Task: estimate the HSE06@PBE result for InGa3O6 [R3] (-1.5% [0001] uniaxial strain).
Answer: calculated band gap 3.81 eV
Measurements on In0.5Ga1.5O3 (alloy, monoclinic beta-Ga2O3 type (dominant), C2/m) find a band gap of 4.55 eV (film).

Task: estimate the PBEsol0 result for BaNaAgSnSe4 [C2].
Answer: calculated band gap 2.17 eV

Q: What does TPSS give for WMo3S8 [P63/mmc]?
A: The calculated band gap is 0.78 eV.

Q: What does revTPSS give for B3NSb2 [P3m1]?
A: The calculated band gap is 0.00 eV.

Task: estimate the PW91 result for Pb4SSe2Te [Pm].
Answer: calculated band gap 0.48 eV

Q: What does PBE+D3(BJ) give for 3R-WSe2 [R3m] (external pressure of 2 GPa)?
A: The calculated band gap is 0.77 eV.
Experiment gives WSe2 (2H) at ambient pressure a band gap of 1.2 eV (bulk).

Task: estimate the RPBE result for In3Sb2As [P3m1] (+2.25% shear deformation between [0001] and [11-20]).
Answer: calculated band gap 0.00 eV

Q: What does SCAN give for Cu2CoSnS4 [Fmm2] (+2% biaxial strain parallel to (001)) (remark: doubtful: the gap is so narrow that the bands may be crossed or inverted)?
A: The calculated band gap is 0.14 eV.